Ga₂SeTe (P6₃mc)
functional: r2SCAN+D3(BJ)
remark: doubtful
electron band mass: 0.14 mₑ

NaLi₂Ag₂F₅ (sodium lithium silver fluoride) (Imm2)
functional: PBE
mean Li–neighbor distance (6 nearest neighbors): 2.266 angstrom

FeH₄MnO₄ (P2/m), copper substituting for manganese, 1 out of 4
functional: HSE06
remark: not the ground state
computed largest gap near EF: 1.520 eV
computed energy separation between the highest filled and lowest empty states: 0.635 eV
M_tot per cell: 32 μ_B
highest spin moment of any atom: 4.308 μ_B

Nb4CoSi (P4/mcc)
functional: AM05
computed bandgap energy: 0.00 eV
measured: band gap 0 eV (a metal, no gap)

Fe₃Co intermetallic (Immm), (0 1 0) surface plane, slab thickness = 4.0 Å
functional: PET-OMat-S (machine-learned potential)
surface energy γ: 2.43 J/m²

wurtzite OZn(101̄0) surface (P6₃mc), slab thickness = 5.6 Å
functional: rigid-ion Morse (force field)
surface energy γ: 1.21 J/m²

WZrSi2, (010) film, about 10 Å thick (on the ordered crystal's own axes)
functional: PBE+SOC
computed bandgap energy: 0.00 eV

PbTi4P6O24 (R-3)
functional: PBEsol
length of lattice vector a: 8.387 angstrom
c-axis lattice parameter: 22.67 angstrom

TiMoS4 (R3m), P substituting for S (site 2 of 4), 1 in 16
functional: LDA
density of states within about 0.4 eV of the Fermi energy: 0.275 states/eV per atom

AsIn₄Sb₃ (P4̄3m)
functional: PET-OMat-S (machine-learned potential)
G_VRH: 18.57 GPa
Young's modulus (Voigt–Reuss–Hill average): 47.72 GPa
mixing enthalpy with respect to F4̄3m InSb and F4̄3m InAs: 10.77 meV atom⁻¹
isotropic Poisson ratio (VRH): 0.284
Vickers hardness (empirical model): 2.805 GPa
longitudinal acoustic velocity (polycrystalline average): 3.388 km/s

InGaAlP3 (P3m1), (11-20) surface, 4.0 Å film
functional: HSE06@PBE
computed minimum vertical band gap: 2.792 eV

Tl2Ti2AsPSe10 (Cm), sheet, 1 layer
functional: HSE06
EA: 4.42 eV

Cd₃Ag₂Hg₁₀Te₁₅ (cadmium silver mercury telluride) (P1), near configuration
functional: r2SCAN
remark: doubtful: the reference from which the result counts may be unsound
pair interaction energy (negative = attractive): 0.065 eV

CdS₂Se₂Zn₃ (Pm)
functional: PBE
longitudinal acoustic velocity (polycrystalline average): 4.381 km/s
polycrystalline shear wave velocity: 2.285 km/s
Debye temperature from elastic constants: 266.4 K

ScCu2PS2 (I4/mmm), (100) surface, 7.3 Å film
functional: PBE
remark: doubtful: it includes the strain energy of another functional's geometry
surface energy γ: 0.64 J/m²

Ge₃Pt₄Si (Pm)
functional: PBEsol
density of states within about 0.4 eV of the Fermi energy: 0.270 states/eV per atom